Computed values

With HSEsol, we obtain for fluorite TiO$_{2}$ (Fm$\bar{3}$m) a computed band gap E$_{g}$ of 2.5 eV. In the lab, TiO2 (anatase, I41/amd) shows a band gap of 3.2 eV.

Calculations on wurtzite InAs (P63mc) (-2% biaxial strain in the (0001) plane) with PET-OMat-S+D3(BJ) (machine-learned potential) yield a strain energy E$_{s}$ of 8.292 meV/atom and an average in-plane stress (σ$_{xx}$ + σ$_{yy}$)/2 (tensile > 0) of -2.358 GPa.

Calculations on B1 HfN with PET-OMat-S (machine-learned potential) yield a V/N of 12 Å³/atom. Experiment gives HfN (Fm-3m) a volume of 11.53 Å³/atom (diffraction).

Calculations on Cd2 S2 Se1 Zn1 (Imm2) (-3.6% uniaxial strain along [010]) with PBEsol yield a d$_{max}$ from Zn to its first coordination shell of 2.453 angstrom and a mean transverse normal strain of 1.208 %.

Calculations on SnGeO2 (Cm) with rev-vdW-DF2 yield a hole effective mass (harmonic mean over directions) of 1.097 mₑ.

With BLYP, we obtain for N3 Nb1 Ta1 Ti1 (P3m1) a mean density of states in a window of roughly ±0.2 eV centred on E$_{F}$ of 0.437 states/eV per atom.

Calculations on Al5 As6 Ga1 (Pmm2) with LDA yield a hole effective mass (harmonic mean over directions) of 0.199 mₑ.

With PBEsol, we obtain for La2 Na2 O10 Si3 (I4/mmm) (remark: without LO-TO splitting) a maximum zone-center phonon frequency (no LO-TO splitting) of 1046 1/cm.

Calculations on Ge3 Si2 Sn1 (P3m1) (+1% biaxial strain in the (0001) plane, other dimensions held) with PBEsol yield a mean density of states in a window of roughly ±0.2 eV centred on E$_{F}$ of 0.045 states/eV per atom, a strain energy E$_{s}$ of 2.295 meV/atom and an average in-plane stress (σ$_{xx}$ + σ$_{yy}$)/2 (tensile > 0) of 1.620 GPa.

With r2SCAN, we obtain for ScTaInC (P-6m2) a computed band gap E$_{g}$ of 0.0 eV.

With PBE, we obtain for Al1 Nb1 Ni1 (Amm2) a V/N of 14 Å³/atom.

With PBEsol, we obtain for Al1 Ga1 In1 P3 (C222) a V/N of 22 Å³/atom.